Simulation summary

| Formula | Space group | Case | Theory | Remark | Result | lab value |
|---|---|---|---|---|---|---|
| orthorhombic Pt$_{4}$P$_{2}$O$_{9}$ | Pnma | - | vdW-DF | doubtful: the gap is so narrow that the bands may be crossed or inverted | theoretical smallest direct gap 0.074 eV | - |
| orthorhombic Cu$_{3}$VSe$_{4}$ | Pmn2$_{1}$ | - | r²SCAN | - | theoretical smallest direct gap 0.477 eV | - |
| triclinic C$_{7}$H$_{5}$Br$_{2}$NO$_{2}$ | P$\bar{1}$ | uniaxially strained by -2% along [001] | r2SCAN+D3(BJ) | - | theoretical smallest direct gap 2.949 eV | - |
| hexagonal CdTe | - | sheared by +4.5% between the [0001] and [11$\bar{2}$0] axes | r2SCANh | - | theoretical smallest direct gap 1.625 eV | CdTe (P63mc): band gap = 1.47 eV (film, UV-Vis absorption) |
| monoclinic C$_{18}$H$_{10}$Te$_{2}$ | P2$_{1}$/c | - | GW (G0W0@r2SCAN) | - | theoretical smallest direct gap 3.676 eV | - |
| triclinic As$_{2}$S$_{3}$ | P$\bar{1}$ | - | HSE06+D3 | - | theoretical smallest direct gap 3.051 eV | As2S3 (phase not stated): smallest direct gap = 2.8 eV (single crystal, absorption) |
| orthorhombic Cu$_{3}$PSe$_{4}$ | Pmn2$_{1}$ | biaxial ε$_{∥}$ = -2%, (001) plane | HSE | - | theoretical smallest direct gap 1.250 eV | unstrained Cu3PSe4 (Pmn21): band gap = 1.35 eV (optical band gap) |
| rhombohedral SrBi$_{2}$PbO$_{6}$ | R3 | - | BEEF-vdW | - | theoretical smallest direct gap 2.061 eV | - |
| Ca6W2N6O | R-3 | at 9 GPa | HSE | - | theoretical smallest direct gap 2.369 eV; median energy of the optical transitions 6.325 eV | - |
| rhombohedral C$_{4}$F$_{6}$ | R$\bar{3}$m | P = 6 GPa | M08-SO | - | theoretical smallest direct gap 10.66 eV | - |
| monoclinic Se$_{2}$S | P2$_{1}$ | biaxial ε$_{∥}$ = -2.4%, (001) plane | DD-PBE0 | - | theoretical smallest direct gap 2.423 eV | - |
| triclinic BaAg$_{2}$TiTeS$_{2}$Se | P1 | - | HSE | - | theoretical smallest direct gap 1.940 eV; hole mass (harmonic mean over directions) 0.644 m_e | - |
| C18H4Cl4Sb4S4 | P-1 | - | DD-RSH-CAM | doubtful: the cells may differ in a second way, such as a distortion that only some of them made, so their differences needn't come from the stated change | theoretical smallest direct gap 2.300 eV | - |
| tetragonal Pb$_{2}$ZrSnO$_{6}$ | P4mm | - | r²SCAN | - | theoretical smallest direct gap 3.093 eV | - |
| orthorhombic BaGa$_{4}$O$_{7}$ | Pmn2$_{1}$ | biaxial ε$_{∥}$ = -0.5%, (001) plane | HSE | - | theoretical smallest direct gap 4.651 eV | - |
| monoclinic HI$_{3}$ | P2$_{1}$/m | P = 6 GPa | sX-LDA | - | theoretical smallest direct gap 0.480 eV | - |
| Ba2UP2O10 | C2/m | +2.25% biaxial strain in the (100) plane | DD-PBE0 | - | theoretical smallest direct gap 6.286 eV | - |
| tetragonal SrLaAlO$_{4}$ | I4mm | - | GW (G0W0@r2SCAN) | - | theoretical smallest direct gap 5.216 eV | - |
| rhombohedral MgHg$_{3}$S$_{4}$ | R3m | - | HSE12 | - | theoretical smallest direct gap 1.243 eV | - |
| trigonal CaMg$_{5}$As$_{4}$ | P$\bar{3}$m1 | (0001) in-plane biaxial strain of +2%, no out-of-plane cell relaxation | HSEsol | - | theoretical smallest direct gap 1.596 eV | - |
| orthorhombic AlNbO$_{4}$ | P2$_{1}$2$_{1}$2 | biaxial ε$_{∥}$ = +0.5%, (100) plane | optPBE-vdW | - | theoretical smallest direct gap 2.546 eV | - |
| monoclinic C$_{22}$H$_{18}$N$_{4}$O$_{6}$S$_{2}$ | P2$_{1}$/c | - | CAM-B3LYP | doubtful: the k-mesh, or the interpolation on it, may be too coarse | theoretical smallest direct gap 4.512 eV | - |
| monoclinic Mg$_{2}$HgSe$_{2}$Te | Cm | - | GGA-PBEsol | - | theoretical smallest direct gap 1.029 eV | - |
| CSe2 | Pa-3 | - | GW (G0W0@HSE06) | - | theoretical smallest direct gap 4.709 eV | - |
| monoclinic C$_{8}$H$_{18}$N$_{4}$O$_{6}$ | P2$_{1}$/c | P = 1 GPa | DD-PBE0 | - | theoretical smallest direct gap 7.250 eV | - |
| tetragonal AgIn$_{3}$P$_{2}$Te$_{2}$ | P$\bar{4}$m2 | - | N12 | doubtful: the gap is so narrow that the bands may be crossed or inverted | theoretical smallest direct gap 0.064 eV | - |
| monoclinic TiZr$_{2}$S$_{5}$Se | Cm | biaxial ε$_{∥}$ = -0.75%, (001) plane | PBE0 | - | theoretical smallest direct gap 2.004 eV; median energy of the optical transitions 5.166 eV | - |
| tetragonal Ag$_{3}$AsS$_{4}$ | I$\bar{4}$2m | - | HSE | - | theoretical smallest direct gap 1.559 eV | - |
| trigonal KPtO$_{6}$I | P312 | - | HSE | - | theoretical smallest direct gap 3.722 eV | - |
| monoclinic Mg$_{4}$ZnSeTe$_{4}$ | Cm | (001) in-plane biaxial strain of +2.25%, no out-of-plane cell relaxation | DD-r2SCANH | - | theoretical smallest direct gap 3.272 eV | - |
| Sr3CdPtO6 | C2/c | on the lattice of Sr3CuPtO6 | GW (G0W0@r2SCAN) | - | theoretical smallest direct gap 4.037 eV | - |
| trigonal Ga$_{2}$Al$_{4}$AsP$_{5}$ | P3m1 | - | r²SCAN | - | theoretical smallest direct gap 2.204 eV | - |